Simulation summary

- LiAg3Br4 (C2/m): DFT (PBE) lowest ω_opt(Γ) (< 0 if imaginary) 29.56 cm^-1
- CaCrO4 (calcium chromate) (I41/amd, no. 141), (110) facet, 10.4-Å-thick slab: WC (remark: doubtful) specific surface energy 0.51 J m-2
- WSSe (P-3m1, no. 164), neutral S vacancy, 24-atom cell, chemical potentials of the pure elements: PBE+D3(BJ) defect formation enthalpy ΔH_f 3.67 eV
- PdPt3S4 (Fmmm, no. 69): PET-OMat-S (machine-learned potential) G_VRH 30.51 GPa, Young's modulus E in the Hill approximation 83.49 GPa, maximum phonon frequency at Γ (simulation cell) 435.6 cm^-1, enthalpy of mixing ΔH_mix from the P42/mmc end members PtS and PdS -0.513 meV per atom, Poisson's ratio ν_H in the Hill approximation 0.368, polycrystalline longitudinal elastic wave velocity v_l 4.053 km s⁻¹
- NaBiS2 (sodium bismuth sulfide) (R-3m, no. 166), (11-20) facet, 12.0-Å-thick slab: PBE+D3(BJ) (remark: doubtful: it includes the strain energy of another functional's geometry) specific surface energy 0.68 J m-2
- IrO2 (P42/mnm), (100) surface, 4.5 Å film: DFT-LDA specific surface energy 2.61 J m-2
- In3NAs2 (P3m1), (11-20) surface, 4.0 Å film: DFT-LDA ionization energy 5.48 eV
- zinc-blende BeS (F-43m): HSE06@PBE computed E_g^dir 6.878 eV
- 2H-gallium(II) sulfide: HSE06@PBE computed E_g^dir 2.544 eV; vs expt.: smallest direct gap = 3.05 eV (hexagonal)
- Ga5AlN6 (P31m, no. 157), C atom occupying a N lattice site (site 1 of 3), x_C = 5.56%: AM05 (remark: doubtful: the moment doesn't fit the electron count, so bands are partly filled on this k-mesh) net spin magnetic moment per cell 0.767 μ_B, maximum site-projected spin moment 0.269 μ_B
- SiSe2 (silicon diselenide) (I-42d, no. 122), (110) facet, 10.6-Å-thick slab: DFT (PBE) computed E_gap 1.95 eV; vs expt.: bulk SiSe2 (phase not stated): band gap = 2.4 eV
- BaCd2P2 (P-3m1): r2SCAN meta-GGA lattice constant a 4.426 Å, length of lattice vector c 7.601 Å, density 5.461 g/cm^3, mean nearest-neighbour distance 2.789 Å, shortest interatomic contact 2.670 Å; vs expt.: a = 4.402 Å (powder, Guinier X-ray diffraction)
- ordered Si2.5GeSn0.5C (R3m, no. 160): DFT-LDA single-crystal elastic constant C33 250.6 GPa, single-crystal elastic constant C44 48.20 GPa, Poisson's ratio ν_H in the Hill approximation 0.287
- InGa2N3 (I-4m2, no. 119), C atom occupying a N lattice site (next to 4 Ga), (001) biaxial strain ε_∥ = +2% (ordered-cell indexing), 6.67% C: DFT (PBEsol) (remark: doubtful: the moment doesn't fit the electron count, so bands are partly filled on this k-mesh) net spin magnetic moment per cell 0.716 μ_B, maximum site-projected spin moment 0.152 μ_B
- ordered Mg0.25Zn0.75O (I222, no. 23), N atom occupying an O lattice site, -1.5% biaxial strain in the (100) plane, 1/16 doping: DFT (PBE) net spin magnetic moment per cell 1 μ_B, maximum site-projected spin moment 0.415 μ_B
- CrFeO3 (R-3): DFT (PBEsol) lattice constant a 4.964 Å, length of lattice vector c 13.52 Å